DFT results

formula & symmetry & theory & result & measured \\
\hline
TlAl3V4O16 & R-3, rhombohedral & HSE & theoretical least direct gap 3.71 eV; theoretical band gap with spin-orbit coupling 3.69 eV & - \\
ordered In0.5Al0.5P & Pmn21, orthorhombic & HSE & theoretical least direct gap 2.09 eV; density 3.69 g/cm³; energy above competing phases 12 meV/atom & In0.5Al0.5P (zincblende random alloy, F-43m): smallest direct gap 2.6 eV (film, low-temperature optical absorption) \\
LaAl2N3 & Cmc21, orthorhombic & HSE & theoretical least direct gap 3.00 eV; theoretical band gap with spin-orbit coupling 2.77 eV; density 4.96 g/cm³; energy above competing phases 44 meV/atom & - \\
MgBeAlF7 & P21/c & HSE & theoretical least direct gap 9.39 eV; density 2.04 g/cm³; energy above competing phases 48 meV/atom & - \\
double perovskite Ba2ScTaO6 & Fm-3m & PBE0 & theoretical least direct gap 5.45 eV; density 7.13 g/cm³; energy above competing phases -91 meV/atom & band gap 4.66 eV (powder, diffuse reflectance) \\
BaZn2Al2N4 & P4/m, tetragonal & r²SCAN & theoretical least direct gap 2.12 eV & - \\
KMgAl3TiSi2O12 & C2, monoclinic & HSE & theoretical least direct gap 5.12 eV & - \\
Mg3Al2Ge3P8 & P-4, tetragonal & HSE & theoretical least direct gap 2.08 eV; theoretical band gap with spin-orbit coupling 2.05 eV & - \\
Au2Si9O19 & Cmcm, orthorhombic & HSE & theoretical least direct gap 4.34 eV; theoretical band gap with spin-orbit coupling 4.07 eV; density 2.61 g/cm³; energy above competing phases 50 meV/atom & - \\
K2W7S16 & Pc & HSE & theoretical least direct gap 2.32 eV & - \\
Mg3ZnBe4Te8 & P1, triclinic & HSE & theoretical least direct gap 2.95 eV & - \\
Ba4Fe2Hf2O11 & P4/mmm, tetragonal & HSE & theoretical least direct gap 3.07 eV & - \\